First-principles data

SevenNet-l3i5 (machine-learned potential) run on MnRu5Sn6 (C2/m) (remark: without LO-TO splitting) finished: highest zone-center phonon = 233 cm⁻¹
SevenNet-l3i5 (machine-learned potential) run on La₄NbSe₂S (Fmmm) (remark: without LO-TO splitting) finished: highest zone-center phonon = 233 cm⁻¹
rVV10 run on PbH₃BCl₅NSi (P2₁/m) (remark: without LO-TO splitting) finished: highest zone-center phonon = 1852 cm⁻¹
PET-OMAD-S (machine-learned potential) run on PtAg₁₅ (P-6m2) (remark: without LO-TO splitting) finished: highest zone-center phonon = 176 cm⁻¹
PET-OMat-S (machine-learned potential) run on Cd5ZnS2Te4 (Cm) (remark: without LO-TO splitting) finished: highest zone-center phonon = 267 cm⁻¹
SevenNet-l3i5 (machine-learned potential) run on Pd8CoCuIn6 (I4/mmm) (remark: without LO-TO splitting) finished: highest zone-center phonon = 177 cm⁻¹
PET-OMAD-S (machine-learned potential) run on Bi₂S₂Te (I4/mmm) (remark: without LO-TO splitting) finished: highest zone-center phonon = 279 cm⁻¹
DFT-PBEsol run on ordered Cd₀.₂₅Zn₀.₇₅S₀.₇₅Se₀.₂₅ (Cm) (remark: without LO-TO splitting) finished: highest zone-center phonon = 319 cm⁻¹
Stillinger-Weber (force field) run on Zn₂HgTe₃ (P1) (remark: without LO-TO splitting) finished: highest zone-center phonon = 239 cm⁻¹
r2SCAN+D3(BJ) run on tribromofluoromethane (Pnma), at 3 GPa (remark: without LO-TO splitting) finished: highest zone-center phonon = 1059 cm⁻¹
EAM (force field) run on Fe₃Co₄Ni₅ (Pmm2) (remark: without LO-TO splitting) finished: highest zone-center phonon = 310 cm⁻¹
PET-OMat-S (machine-learned potential) run on NbMo₂Si₃C₆ (P3m1) (remark: without LO-TO splitting) finished: highest zone-center phonon = 752 cm⁻¹
PET-OMat-S (machine-learned potential) run on LiInGeSe₄ (I-4) (remark: without LO-TO splitting) finished: highest zone-center phonon = 292 cm⁻¹
PET-OMAD-S (machine-learned potential) run on Sc₄In₃Se (Cmmm) (remark: without LO-TO splitting) finished: highest zone-center phonon = 241 cm⁻¹
DFT-PBEsol run on YGa₃ (Pm-3m) (remark: without LO-TO splitting) finished: highest zone-center phonon = 212 cm⁻¹
r2SCAN+D3(BJ) run on C₅H₁₂Cl₂N₄OZn (P-1), at 1.5 GPa (remark: without LO-TO splitting) finished: highest zone-center phonon = 3565 cm⁻¹
r2SCAN+D3(BJ) run on CO2 (Pbcn), -2.25% biaxial strain in the (100) plane (remark: without LO-TO splitting) finished: highest zone-center phonon = 2410 cm⁻¹; vs lab value: CO2 (alpha-CO2 (cubic), Pa-3): highest zone-centre phonon 2344 cm⁻¹ (film, 65 K, infrared transmission spectroscopy)
MACE-MPA-0 (machine-learned potential) run on Sc2GaAlN4 (I-4) (remark: without LO-TO splitting) finished: highest zone-center phonon = 612 cm⁻¹
DFT (r2SCAN) run on PuIr₃B₂ (P6/mmm), +0.8% biaxial strain in the (0001) plane (remark: doubtful; without LO-TO splitting) finished: highest zone-center phonon = 656 cm⁻¹
PET-MAD-S 1.6 (machine-learned potential) run on WAs2 (Pa-3) (remark: without LO-TO splitting) finished: highest zone-center phonon = 200 cm⁻¹
PET-OMat-S (machine-learned potential) run on Ga₄AlInN₆ (Cmmm) (remark: without LO-TO splitting) finished: highest zone-center phonon = 658 cm⁻¹
GFN1-xTB (tight binding) run on In₄Al₂P₅As (P3m1) (remark: without LO-TO splitting) finished: highest zone-center phonon = 387 cm⁻¹
r2SCAN+D3(BJ) run on C23H11F5O2S2 (P-1), at 1.5 GPa (remark: doubtful: the cell isn't fully relaxed; without LO-TO splitting) finished: highest zone-center phonon = 3286 cm⁻¹
DFT (r2SCAN) run on Au₄Cu₃Hg (I4/mmm) (remark: without LO-TO splitting) finished: highest zone-center phonon = 188 cm⁻¹
PET-MAD-S 1.6 (machine-learned potential) run on HfAuAg₄ (F-43m) (remark: without LO-TO splitting) finished: highest zone-center phonon = 300 cm⁻¹
PET-OMat-S (machine-learned potential) run on Zr2AgNiCu2In2 (P-4m2) (remark: without LO-TO splitting) finished: highest zone-center phonon = 211 cm⁻¹
PET-OMat-S+D3(BJ) (machine-learned potential) run on ZrTi₂Pt₃Si₃ (P3m1) (remark: without LO-TO splitting) finished: highest zone-center phonon = 347 cm⁻¹
PET-MAD-S 1.6 (machine-learned potential) run on Zn₃Ga₂Se₆ (R3) (remark: without LO-TO splitting) finished: highest zone-center phonon = 247 cm⁻¹
MACE-MPA-0 (machine-learned potential) run on Cs₂CdSnTeSe₃ (Cm) (remark: without LO-TO splitting) finished: highest zone-center phonon = 205 cm⁻¹
hybrid DFT (HSE06) run on Gd₂Ag₂In (P4/mbm) (remark: without LO-TO splitting) finished: highest zone-center phonon = 159 cm⁻¹
DFT-PBEsol run on TaIr3Al2 (P63/mmc) (remark: without LO-TO splitting) finished: highest zone-center phonon = 372 cm⁻¹
DFT (LDA) run on MoFe2Pt (I-4m2) (remark: without LO-TO splitting) finished: highest zone-center phonon = 247 cm⁻¹